Calculated properties

| crystal | symmetry | system | measured | theory | remark | theoretical bandgap energy [eV] |
|---|---|---|---|---|---|---|
| HfZrCN | Pm | -1% uniaxial strain along [010] | - | PBE | - | 0.00 |
| MgCdSn2P4 | I-4, no. 82 | +3% equibiaxial strain in (001) | - | HSE06@PBE | - | 1.38 |
| Zn4SiS6 | Cc | - | - | AM05 | - | 1.71 |
| nickel oxide | R-3m, no. 166 | - | band gap = 4.0 eV (powder, O K-edge x-ray emission and absorption) | HSE06 | - | 4.54 |
| TiMoTe4 | P-6m2, no. 187 | +2.4% equibiaxial strain in (0001) | - | r2SCAN+SOC | - | 0.00 |
| Ba2SrTi3O9 | Cm, no. 8 | +1% equibiaxial strain in (001) | - | HSE03 | - | 3.43 |
| YAgSTe | Pmm2, no. 25 | - | - | r2SCAN | - | 0.45 |
| zirconium nitride | P63/mmc, no. 194 | uniaxial strain ∥ [0001]: +1% | unstrained ZrN (NaCl type, Fm-3m): band gap = 0 eV (a metal, no gap) | LDA+SOC | - | 0.00 |
| Ba2SrPb3O9 | Pm, no. 6 | - | - | PBEsol | - | 0.00 |
| PbBrI | F-43m, no. 216 | pressurized to 4 GPa | - | PBE | - | 2.09 |
| ScAlN2 | P3m1, no. 156 | uniaxial strain ∥ [11-20]: +1.2% | - | HSE06 | - | 4.38 |
| BaAl2ZrO6 | R32 | - | - | PBE | - | 3.07 |
| alpha-lithium aluminate | R-3m, no. 166 | +2.4% equibiaxial strain in (0001) | - | LDA | - | 5.73 |
| Sr2MgMoO6 | I4/m | +2.4% uniaxial strain along [100], other dimensions held | unstrained Sr2MgMoO6 (I4/m): band gap = 2.7 eV (powder, diffuse reflectance) | PBEsol | - | 2.21 |
| W2MoSi6 | C222, no. 21 | uniaxial strain ∥ [001]: -1% | - | optB88-vdW | - | 0.00 |
| GaAl3N4 | Pmm2 | - | Al0.75Ga0.25N (alloy, wurtzite, P63mc): band gap = 5.25 eV (film, 300 K, deep-UV photoluminescence) | HSE06 | - | 3.94 |
| GeSi2N4 | P21/m, no. 11 | -1.6% equibiaxial strain in (001) | - | HSE06@PBE | - | 5.16 |
| GaAl2Sb3 | Imm2, no. 44 | - | - | HSE06@PBE | - | 1.49 |
| ReNBr | P-6m2 | - | - | HSE06 | - | 0.00 |
| strontium hydride | Fm-3m, no. 225 | - | - | GW (G₀W₀@PBE) | - | 2.77 |
| VNb2TaO8 | P2/m | -1.5% biaxial strain in the (100) plane | - | PBEsol | - | 0.00 |
| lead titanate | R3m, no. 160 | - | - | GW (G₀W₀@PBE) | - | 3.81 |
| bismuth sulfide | - | 2D form | - | PBE | - | 1.10 |
| AlBN2 | R3m | - | - | PBE0@PBE | - | 5.08 |
| K2MgH4 | I4/mmm | +3.6% biaxial strain in the (001) plane, other dimensions held | - | PBE0@PBE | - | 5.10 |
| ScGa3O6 | Cm, no. 8 | (001)-plane biaxial strain: +3%, cell clamped out of plane | - | PBEsol | - | 2.17 |
| Mg4AsBr5 | P-62m, no. 189 | - | - | PBEsol | - | 1.73 |
| half-Heusler LuNiBi | F-43m, no. 216 | - | - | rev-vdW-DF2 | doubtful: the gap is so narrow that the bands may be crossed or inverted | 0.02 |
| 4H-zinc sulfide | - | +1.6% equibiaxial strain in (0001) | unstrained ZnS (4H, P63mc): band gap = 3.85 eV | GW (G₀W₀@PBE) | - | 2.93 |
| Mg2ScTa | Pmm2, no. 25 | +1% equibiaxial strain in (001) | - | vdW-DF2 | - | 0.00 |
| gamma-lithium arsenate | Pnma, no. 62 | +1.5% equibiaxial strain in (001) | - | PBE0@PBE | - | 6.73 |
| WFe2B3 | Cmcm, no. 63 | - | - | r2SCAN | - | 0.00 |